First-principles data

Task: estimate the DFT (LDA) result for KRbSn2O3 [R-3m] (-0.8% biaxial strain in the (0001) plane).
Answer: lattice constant a 5.900 Å, lattice constant c 14.30 Å, crystal density 4.738 g/cm^3, ⟨dNN⟩ 2.285 Å, shortest K nearest-neighbour distance 2.950 Å and distance from K to its farthest first-shell neighbor 2.950 Å

Task: estimate the DFT-PBE result for L12 NbRu₃.
Answer: lattice constant a 3.893 Å, crystal density 11.15 g/cm^3 and ⟨dNN⟩ 2.752 Å

Task: estimate the DFT-PBE result for CoSb₂Ti₅ [I4/mcm, no. 140].
Answer: lattice constant a 10.48 Å and lattice constant c 5.066 Å

Task: estimate the DFT (r2SCAN) result for Ti2CuAl [P4/mmm].
Answer: lattice constant a 2.812 Å, lattice constant c 15.24 Å, crystal density 5.132 g/cm^3, ⟨dNN⟩ 2.733 Å, shortest Ti nearest-neighbour distance 2.683 Å and distance from Ti to its farthest first-shell neighbor 2.836 Å

Task: estimate the DFT-PBE result for Al₆InO₁₂Y [P1, no. 1].
Answer: lattice constant a 6.182 Å, cell parameter along the b axis 6.414 Å, lattice constant c 6.665 Å, crystal density 4.171 g/cm^3 and ⟨dNN⟩ 1.837 Å

Task: estimate the PBE+U result for YNiO3 [Pnma].
Answer: lattice constant a 5.603 Å, cell parameter along the b axis 7.488 Å and lattice constant c 5.222 Å

Q: What does DFT-PBE give for BaPbOS [R3m] (-2% uniaxial strain along [0001])?
A: The lattice constant a is 4.142 Å, the lattice constant c is 20.06 Å, the crystal density is 6.562 g/cm^3, the ⟨dNN⟩ is 2.772 Å, the shortest Pb nearest-neighbour distance is 2.880 Å and the distance from Pb to its farthest first-shell neighbor is 2.931 Å.

Q: What does r²SCAN+rVV10 give for cubic PdSe₂?
A: The lattice constant a is 6.212 Å, the crystal density is 7.326 g/cm^3, the ⟨dNN⟩ is 2.468 Å, the shortest Se nearest-neighbour distance is 2.399 Å and the distance from Se to its farthest first-shell neighbor is 2.604 Å.
Experimentally, PdSe2 (distorted pyrite-type orthorhombic, Pbca) has a density of 6.77 g/cm³.

Task: estimate the DFT-PBEsol result for TiVO4 [I-4m2].
Answer: lattice constant a 3.743 Å, lattice constant c 9.362 Å, crystal density 4.122 g/cm^3, ⟨dNN⟩ 1.909 Å, shortest O nearest-neighbour distance 1.902 Å and distance from O to its farthest first-shell neighbor 2.005 Å

Q: What does DFT-PBEsol give for C₂GePb₃ [P3m1, no. 156]?
A: The lattice constant a is 3.909 Å, the lattice constant c is 10.11 Å, the crystal density is 8.918 g/cm^3, the ⟨dNN⟩ is 2.359 Å, the shortest Ge nearest-neighbour distance is 2.648 Å and the distance from Ge to its farthest first-shell neighbor is 2.772 Å.

Task: estimate the DFT (r2SCAN) result for AuTe2I [Pmma].
Answer: lattice constant a 12.98 Å, cell parameter along the b axis 4.094 Å, lattice constant c 4.806 Å, crystal density 7.532 g/cm^3, ⟨dNN⟩ 2.891 Å and shortest Au nearest-neighbour distance 2.713 Å
Experiment gives it a = 12.579, b = 4.056, c = 4.741 Å (diffraction, on the paper's own axes).

Task: estimate the DFT-PBE result for YNiSnSb [I-42d].
Answer: lattice constant a 4.468 Å and lattice constant c 38.38 Å

Q: What does rev-vdW-DF2 give for Cl₂Fe [R-3m, no. 166] (-0.75% isotropic strain within the (0001) plane)?
A: The lattice constant a is 3.445 Å, the lattice constant c is 17.63 Å, the crystal density is 3.486 g/cm^3, the ⟨dNN⟩ is 2.443 Å, the shortest Fe nearest-neighbour distance is 2.443 Å and the distance from Fe to its farthest first-shell neighbor is 2.443 Å.
In the lab, unstrained Cl2Fe (CdCl2 type, R-3m) shows a = 3.593, c = 17.6 Å (298 K). In the lab, unstrained Cl2Fe (lawrencite, R-3m) shows a density of 3.16 g/cm³ (specific gravity).

Q: What does DFT-PBEsol give for Al₂O₃ [R-3, no. 148]?
A: The lattice constant a is 4.816 Å, the lattice constant c is 13.44 Å, the crystal density is 3.763 g/cm^3, the ⟨dNN⟩ is 1.854 Å, the shortest O nearest-neighbour distance is 1.837 Å and the distance from O to its farthest first-shell neighbor is 2.011 Å.
Experiment gives Al2O3 (α, R-3c) a density of 3.97 g/cm³ (theoretical density).

Q: What does DFT-PBEsol give for CuLaOSe [P4/nmm, no. 129]?
A: The lattice constant a is 4.017 Å, the lattice constant c is 8.642 Å, the crystal density is 7.085 g/cm^3, the ⟨dNN⟩ is 2.420 Å, the shortest Se nearest-neighbour distance is 2.484 Å and the distance from Se to its farthest first-shell neighbor is 2.484 Å.
Experiment gives it a = 4.066, c = 8.812 Å.

Q: What does DFT (r2SCAN) give for LaScO3 [P3m1]?
A: The lattice constant a is 3.697 Å, the lattice constant c is 5.865 Å, the crystal density is 5.545 g/cm^3, the ⟨dNN⟩ is 2.195 Å, the shortest Sc nearest-neighbour distance is 2.001 Å and the distance from Sc to its farthest first-shell neighbor is 2.145 Å.
Experimentally, LaScO3 (perovskite, Pnma) has a density of 5.786 g/cm³ (from unit-cell volume).